orthorhombic CuSO₄ (Pnma); r2SCAN+D3; volume 11.2 Å^3/atom [experiment: volume 11.30 Å³/atom (diffraction)]
B2 NiAl (Pm-3m); BLYP; lattice parameter a 2.922 angstrom [experiment: a = 2.88 Å (CsCl type, 298 K)]
cubic HgCr₂Se₄ (Fd3̄m); r2SCAN0; volume 22.5 Å^3/atom
Hf₂InC MAX phase (P6₃/mmc); DFT-HSE06; ΘD 383 K [experiment: Debye temperature 330 K (211 MAX phase, calorimetric)]
orthorhombic ZrSi₂ (Cmcm); OFR2; effective isotropic shear modulus μ 97.6 GPa; polycrystalline Young's modulus E 236 GPa; polycrystalline Poisson's ratio ν 0.209; second-order elastic constant C11 257 GPa; second-order elastic constant C12 84.6 GPa; second-order elastic constant C13 96.5 GPa [experiment: Young's modulus 262.82 GPa (293 K), Poisson's ratio 0.22]
tetragonal Na₂MnGe₂Se₆ (I4/mcm); vdW-DF-cx; Mn spin moment 4.09 μ_B
CsGdHgSe3 (Cmcm); AM05; lattice parameter a 4.279 angstrom; lattice constant b 16.180 angstrom; cell length c 11.042 angstrom [experiment: a = 4.238, b = 15.73, c = 11.011 Å (153 K, diffraction, on the paper's own axes)]
ilmenite NaBiO3 (R-3), on the r2SCAN structure; GLLB-SC; calculated band gap 3.27 eV [experiment: band gap 2.62 eV]
orthorhombic PdS₂; HSE06+D3; calculated band gap 0.82 eV [experiment: band gap 0.7 eV]
Na2SiO3 (Cmc21); DFT-HSE06; calculated band gap 5.69 eV
YNiAl (P-62m); r2SCAN0; volume 18.0 Å^3/atom
orthorhombic BeAl₂O₄ (Pnma); DFT-r2SCAN; calculated band gap 7.31 eV [experiment: band gap 9.0 eV (chrysoberyl, single crystal)]
TaMn2 (P63/mmc); rev-vdW-DF2; enthalpy of formation -0.27 eV per atom [experiment: formation enthalpy -43 kJ/mol (give or take 0.026, by direct synthesis calorimetry)]
Ti4Ni2O (Fd-3m); r2SCAN+D3; second-order elastic constant C33 322 GPa; second-order elastic constant C44 103 GPa; second-order elastic constant C66 103 GPa
trigonal Pb₅Ge₃O₁₁ (P3); RPBE; bulk elastic modulus 22 GPa [experiment: bulk modulus 39.51 GPa (trigonal, single crystal, 298 K, Hill average of single-crystal constants, adiabatic, ultrasonic pulse)]
cubic Pd₂ZrIn (Fm3̄m); r2SCAN+D3; enthalpy of formation -0.77 eV per atom
thiospinel CuRh₂S₄; revTPSS; longitudinal elastic wave velocity 5.22 km s⁻¹; transverse acoustic velocity 2.23 km s⁻¹; ΘD 292 K
orthorhombic CsGdCdSe₃ (Cmcm); r2SCAN+D4; Gd spin moment 6.99 μ_B
half-Heusler ZrCoSb (F-43m); HSEsol; lattice parameter a 5.982 angstrom [experiment: a = 6.068 Å (MgAgAs type (half-Heusler))]
cubic CuV₂S₄ (Fd3̄m); OFR2; calculated band gap 0.00 eV [experiment: band gap 0 eV (spinel, a metal, no gap)]
NaBO2 (R-3c); PBE0; volume 11.0 Å^3/atom [experiment: volume 11.08 Å³/atom (diffraction)]
hcp Ti; HSEsol; ΘD 509 K [experiment: Debye temperature 415 K (α, A3)]
D022 NbAl₃; HSEsol; lattice parameter a 3.809 angstrom; cell length c 8.541 angstrom [experiment: a = 3.845, c = 8.601 Å (D0_22)]
alpha-Dy₂S₃; revPBE+D3; enthalpy of formation -2.26 eV per atom
cryolite-type K₃YF₆ (P2₁/c); DFT-r2SCAN; maximum phonon frequency at Γ with the non-analytical term correction 470 1/cm
rock-salt CoO (Fm3̄m); DFT-HSE06; TO(Γ) frequency 345 1/cm [experiment: zone-centre TO phonon 349 cm⁻¹ (infrared)]
InCl3 (C2/m); DFT-r2SCAN; lattice parameter a 6.481 angstrom; lattice constant b 11.214 angstrom; cell length c 6.523 angstrom; beta 108.69 degrees [experiment: a = 6.415, b = 11.09, c = 6.292 Å (229.99 K, X-ray diffraction, on the paper's own axes)]
CaCu5-type LaNi₅; r2SCANh; volume 14.0 Å^3/atom [experiment: volume 14.42 Å³/atom (diffraction)]
rock-salt CeN; optB88-vdW; lattice parameter a 5.063 angstrom [experiment: a = 5.021 Å (B1)]
orthorhombic CaTaO₂N (Pmc2₁), r2SCAN-optimized structure; G₀W₀@PBE; calculated smallest valence-to-conduction band separation at the same k-point 2.81 eV [experiment: CaTaO2N (perovskite, Pnma): optical gap 2.4 eV (powder, from absorption onset wavelength, diffuse reflectance)]
monoclinic La₂O₂(SO₄) (C2/c); HSEsol; calculated smallest valence-to-conduction band separation at the same k-point 6.99 eV [experiment: band gap 5.3 eV (monoclinic)]
Ag2VI3O11 (Pbca); DFT-PBEsol; calculated band gap 0.74 eV